First-principles data

- CaHfNi2 [P4/mmm]: DFT (PBEsol) formation energy -0.3 eV/atom
- YCu2As2(11-20) [P-3m1], 4.0 Å film: HSE06 hybrid DFT (remark: doubtful: it includes the strain energy of another functional's geometry) surface energy 0.8 J/m2
- Au2Ga5(001) [C2/c], 12.3 Å film: PBEsol+D3(BJ) (remark: doubtful: it includes the strain energy of another functional's geometry) surface energy 1.2 J/m2
- LaBiO3 [Pnma]: DFT-LDA (remark: doubtful) mean electron effective mass 0.94 m_e
- BaAuGa2, thin film exposing the (001) face, about 14 Å thick (on the ordered crystal's own axes), with In for the outermost Ga: DFT (PBEsol) work function 3.8 eV
- InGa3Al2N6 [C2], Si replacing N (site 1 of 3), 1 in 18: r2SCAN+D3(BJ) net spin moment of the cell 1 μB, largest spin moment on one atom 0.210 μB
- HfVBi [I4/mmm]: PBEsol+DMFT largest lasting moment of a d shell in the paramagnet 0.844 μB, largest instantaneous moment of a d shell 1.962 μB, mass enhancement of the quasiparticles 1.996
- BaBePH [P3m1]: HISS theoretical smallest direct gap 3.085 eV
- MgGeN2 (magnesium germanium nitride) [I-42d], (110) face, 10.0 Å film: HSE06 hybrid DFT theoretical band gap 3.1 eV; vs observed: MgGeN2 (Pna21): band gap 4.28 eV (film, optical transmittance)
- Au5Ag4Zn4 [P-1], neutral Ag-on-Au antisite (next to 3 Ag, 4 Au and 5 Zn), 26-atom cell: DFT (PBEsol) (remark: doubtful) density of states within about 0.4 eV of the Fermi level 0.302 states/eV per atom
- Rh4CuAl5 [P4/mmm]: r2SCAN meta-GGA formation energy -1.0 eV/atom
- ordered GeS0.5Te0.5(11-20) [R3m], 4.0 Å film: optB86b-vdW ionization energy 5.0 eV
- LiSnS2 [R-3m], neutral Li interstitial, 28-atom cell: SG4 density of states within about 0.4 eV of the Fermi level 0.289 states/eV per atom
- ordered In0.8Ga0.2 [P-1]: HISS density of states within about 0.4 eV of the Fermi level 0.354 states/eV per atom
- Cd7HgSe7Te [P3m1], neutral Hg-on-Se antisite (site 6 of 7), 48-atom cell: r2SCAN meta-GGA theoretical widest gap near the Fermi level 0.266 eV, theoretical gap between filled and empty levels 0.000 eV
- Sc2TiB6(10-10) [P6/mmm], 9.3 Å film: r2SCAN+D3(BJ)-ATM work function 3.7 eV